Computed values

- AgLiTa$_2$S$_6$ (Cmmm), pressure: 4.5 GPa: DFT (PBEsol) atomic volume 19 Å³ per atom
- ordered In$_{0.5}$Ga$_{0.5}$N (P3m1), -2% isotropic strain within the (0001) plane: SevenNet-l3i5 (machine-learned potential) strain energy 10.32 meV per atom, average in-plane stress (tensile positive) -6.132 GPa
- InGa$_2$AlO$_6$ (R3), -4.5% isotropic strain within the (0001) plane: GW (G0W0 from PBE) theoretical band gap E$_g$ 4.9 eV
- Al3Ta3C4 (P-3m1), at 5 GPa: DFT (PBE) DOS within ~0.2 eV of E$_F$ 0.627 states/eV per atom
- NbO$_2$ (C2/m): DFT (PBEsol) shortest distance between niobium and a neighbouring atom 1.786 Å
- MnFeNi$_6$ (P4/mmm): WC DOS within ~0.2 eV of E$_F$ 0.743 states/eV per atom, spin polarization near the Fermi level -37.34 %, maximum atom-resolved spin moment 3.264 μB
- Pb$_3$Zn$_3$Sb$_2$WO$_{14}$ (P321): DFT (r2SCAN) (remark: doubtful: it includes the strain energy of another functional's geometry) heat of formation -1.6 eV atom⁻¹
- W2MoCrN4 (P-3m1): DFT (PBEsol) (remark: doubtful: the average over energy may be far from the value at the Fermi level itself, and can even change the other way) DOS within ~0.2 eV of E$_F$ 0.466 states/eV per atom
- CuPt-ordered Ga2SbAs (R3m): SCAN (remark: doubtful) DOS within ~0.2 eV of E$_F$ 0.017 states/eV per atom
- dhcp Pd: GFN1-xTB (tight binding) single-crystal elastic constant C44 14.83 GPa
- PbSiCSn (P3m1): PET-MAD-S 1.6 (machine-learned potential) atomic volume 22 Å³ per atom
- TiO$_2$-B, +3% isotropic strain within the (001) plane: GFN1-xTB (tight binding) (remark: doubtful) orientationally averaged effective hole mass (harmonic average) 2.933 m_0 [experimental value: unstrained TiO2 (anatase, I41/amd): hole mass 0.8 m_e]
- ordered Mg$_{0.5}$Zn$_{0.5}$Te (Cm): HSE03 theoretical band gap E$_g$ 1.9 eV
- NbW (Cmmm), on the lattice of VW: DFT (r2SCAN) lowest ω$_{opt}$(Γ) (< 0 if imaginary) 208.0 cm⁻¹
- GeSi$_2$O$_6$ (C2), ε_[001] = -2.4%, uniaxial: GW (G0W0 from PBE) theoretical band gap E$_g$ 7.7 eV
- GaS, nanosheet, uniaxial ε = +0.8% along the shortest lattice translation: SevenNet-l3i5+D3(BJ) (machine-learned potential) strain energy 0.320 meV per atom, uniaxial membrane stress (negative in compression) 0.457 N/m
- K2Te (Fm-3m): PET-OMat-S (machine-learned potential) atomic volume 47 Å³ per atom [experimental value: volume 45.15 Å³/atom (diffraction)]
- Cd5S4Se (Imm2): DFT-LDA CBM effective mass 0.07 m_0
- GeNb$_3$C$_3$Sn (Pm): DFT (PBEsol) density 6.265 g/cm³, average nearest-neighbor distance 2.139 Å, cell parameter a 5.858 Å, lattice parameter b 3.476 Å, unit-cell parameter c 6.937 Å, lattice angle β of the conventional cell 108.3 deg
- CaPbH$_4$ (P$\bar{6}$m2): DFT (PBEsol) (remark: doubtful: it includes the strain energy of another functional's geometry) heat of formation -0.1 eV atom⁻¹
- HfNbO4 (No. 12): SevenNet-0+D3(BJ) (machine-learned potential) lowest ω$_{opt}$(Γ) (< 0 if imaginary) 81.78 cm⁻¹
- Fe$_2$Pd (P$\bar{3}$m1), in the Fe$_2$Ni lattice: DFT (PBEsol) total magnetic moment per atom 0.4 Bohr magnetons per atom
- HfZrO4 (P-4m2), at 3 GPa: DFT (PBEsol) volumetric change -1.491 %
- SiC (P-6m2): r2SCAN+D3(BJ) DOS within ~0.2 eV of E$_F$ 0.262 states/eV per atom, mean Fermi speed 11.45 10⁵ m/s, relative energy E$_{rel}$ vs. the P63mc (form 1) polymorph 1452 meV per atom